First-principles data

According to HSE06, CdAlSbTe (Pmn21) has a volume per atom of 32.0 Å^3/atom.
According to r²SCAN, RbPbPS4 (P212121) has a volume per atom of 27.7 Å^3/atom. Measurements on it find a volume of 26.44 Å³/atom (153 K, diffraction).
At the r²SCAN level, KAgO (I4/mmm) shows a volume per atom of 22.0 Å^3/atom. In experiments on it, the volume is 22.40 Å³/atom (diffraction).
At the r2SCAN+D4 level, α-HfMo2O8 shows a volume per atom of 15.6 Å^3/atom.
According to r²SCAN, Ag6TlTe2 (P4/mmm) has a volume per atom of 23.9 Å^3/atom.
According to r2SCAN+rVV10, Sr2CuAl7 (P4mm) has a volume per atom of 20.9 Å^3/atom.
According to r2SCAN+rVV10, PdZrF6 (R-3) has a volume per atom of 14.3 Å^3/atom.
According to r2SCAN+rVV10, CaZn2P2 (P-3m1) has a volume per atom of 18.8 Å^3/atom. As measured, CaZn2P2 (P-3m1) has a volume of 19.31 Å³/atom (diffraction).